Within DFT (r2SCAN), HfGeSi2O8 (P2221) is found to have a cell volume per atom of 10.3 Å³ per atom.
Within DFT-PBE, a two-dimensional crystal of ordered FeS0.5Se0.5 (+3% uniaxial strain along the shortest lattice vector, other dimensions fixed) (remark: doubtful: the k-mesh, or the interpolation on it, may be too coarse) is found to have a work function of 4.61 eV.
Experimentally, SrSnO3 (Pnma) has a volume of 13.13 Å³/atom (diffraction). Within DFT-PBEsol, trigonal strontium tin oxide (SrSnO3) (P3m1) is found to have a cell volume per atom of 13.7 Å³ per atom.
α-tin(II) oxide (uniaxially strained by +2.4% along [001]) was studied in PBE+D3(BJ), where its strain energy equals 0.757 meV per atom and its tension-positive uniaxial stress equals 0.836 GPa.
tetragonal VWGe2Si2 (P4/mmm) (biaxially strained by +1% in the (001) plane) was studied in SevenNet-0 (machine-learned potential), where its cell volume per atom equals 14.3 Å³ per atom.
HfTi3O8 (Pmm2) was studied in vdW-DF-cx (remark: doubtful), where its electron band mass equals 7.78 m_0.
Within rVV10, CoNiSn2 (Pmm2) is found to have a density of electronic states g(E) within roughly 0.2 eV on either side of the Fermi level of 0.577 states/eV per atom, an average Fermi velocity of 3.059 10⁵ m/s, a spin polarization P close to the Fermi level of -49.72 % and a largest atomic spin magnetic moment of 0.478 μ_B.
Within PBEsol+SOC, cubic PbGe (F-43m) (in the PbSn lattice) is found to have a density of electronic states g(E) within roughly 0.2 eV on either side of the Fermi level of 0.255 states/eV per atom and an average Fermi velocity of 5.982 10⁵ m/s.
monoclinic SnGe2S3 (Cm) was studied in DFT-PBE (remark: doubtful: the cells may differ in a second way, such as a distortion that only some of them made, so their differences needn't come from the stated change), where its computed band-gap energy equals 0.71 eV.
Within PET-OMat-S (machine-learned potential), monoclinic PtCo3Sn2Si2 (Pm) is found to have a formation energy per atom of -0.22 eV atom⁻¹.
Within PET-OMat-S (machine-learned potential), orthorhombic NiCdPb8 (C222) is found to have a formation energy per atom of 0.05 eV atom⁻¹.
zinc-blende ZnO (-1.5% (111) biaxial strain, out-of-plane dimension fixed) was studied in DFT-PBE, where its strain energy equals 5.369 meV per atom and its direction-averaged in-plane stress σ_ip (positive for tension) equals -4.808 GPa.
In experiments on K3Sb (P63/mmc), the volume is 42.02 Å³/atom (diffraction). hexagonal tripotassium antimonide was studied in optB88-vdW, where its cell volume per atom equals 42.3 Å³ per atom.
As measured, MnCO3 (rhodochrosite (calcite type), R-3c) at ambient pressure has a highest zone-centre phonon of 1419 cm⁻¹ (300 K, Raman spectroscopy). MnCO3 (R-3c) (at 5 GPa) was studied in MACE-MPA-0 (machine-learned potential) (remark: without LO-TO splitting), where its highest optical phonon frequency at Γ equals 1345 cm-1.
Within DFT (LDA), rhombohedral ScIn3O6 (R3) (uniaxially strained by -2% along [11-20]) is found to have a strain energy of 3.059 meV per atom and a tension-positive uniaxial stress of -3.789 GPa.
Within rev-vdW-DF2, monoclinic Pb7GeO8 (Cm) (biaxially strained by -2% in the (001) plane) is found to have a cell volume per atom of 18.2 Å³ per atom.
cubic lead(II) titanate (PbTiO3) (Pm-3m) was studied in revPBE, where its harmonic average of the effective mass of holes over crystal directions equals 0.417 m_0.
tetragonal Ge2Si (I-4m2) (biaxially strained by +2% in the (110) plane) was studied in GFN1-xTB (tight binding), where its cell volume per atom equals 24.0 Å³ per atom.
Ga5SbP6 (P3m1) was studied in PET-OMat-S (machine-learned potential), where its elastic modulus C11 equals 89.62 GPa, its elastic modulus C12 equals 69.81 GPa, its elastic modulus C13 equals 31.54 GPa, its elastic modulus C33 equals 120.6 GPa and its elastic modulus C44 equals -193.8 GPa.
Within Stillinger-Weber (force field), zinc-blende ZnS (uniaxially strained by -1.6% along [001]) is found to have a strain energy of 0.853 meV per atom and a tension-positive uniaxial stress of -0.863 GPa.
Within DFT-PBEsol, monoclinic MgPb3S2Se2 (Cm) is found to have a cell volume per atom of 25.0 Å³ per atom.
Within DFT-PBEsol, a two-dimensional crystal of hafnium trisulphide (HfS3) is found to have a mean nearest-neighbor separation of 2.327 Å, a thickness excluding van der Waals radii of 5.822 Å, a lattice parameter a of 3.562 Å, a cell parameter along the b axis of 5.034 Å and an average nearest-neighbor distance at the 8-coordinate Hf site of 2.597 Å.
GeSSe (P3m1) was studied in optB88-vdW, where its softest optical mode frequency at q = 0 (negative if unstable) equals 129.1 cm-1.
rhombohedral InNbS4 (R-3m) was studied in optB88-vdW, where its formation energy per atom equals -0.75 eV atom⁻¹.